According to DFT-PBE, germanium on the arsenic site (Ge_As) in Cu2Sb-type diiron arsenide (25% Ge) has a density of states within about 0.4 eV of the Fermi level of 0.968 states/eV per atom, a spin polarisation near the Fermi level of -53.55 %, a net spin moment of the cell of 14.2 μB and a largest spin moment on one atom of 2.473 μB. According to DFT-PBE, the (0001) surface of WPb2 in P6222 (5.1 Å film) has a work function of 3.96 eV. According to HSE06@PBE, the (11-20) surface of CdZnSe2 in P3m1 (4.1 Å film) has an ionization potential of 6.62 eV. At the PBE0@PBE level, the (11-20) facet of dicesium oxide (Cs2O) in R-3m (8.5 Å film) shows a calculated smallest direct gap of 2.628 eV. Measurements on bulk Cs2O (R-3m) find a smallest direct gap of 2.2 eV (powder, 4.2 K, optical absorption). According to DFT-PBEsol, a diamond cubic elemental silicon(111) slab (9.5 Å film, hydrogen-capped) has an electron affinity of 3.76 eV. At the r2SCAN+SOC level, a neutral vanadium vacancy (Vac_V) in Ta2VB6 in R-3m (36-atom cell) shows a density of states within about 0.4 eV of the Fermi level of 0.318 states/eV per atom. According to DFT-PBE, an Y2Ni2SiTe(11-20) slab in R3m (6.4 Å film) (remark: doubtful: it includes the strain energy of another functional's geometry) has a surface energy of 1.20 J/m². According to DFT-PBEsol, a MnNi2Al(110) slab in Fm-3m (4.0 Å film) has a work function of 4.61 eV.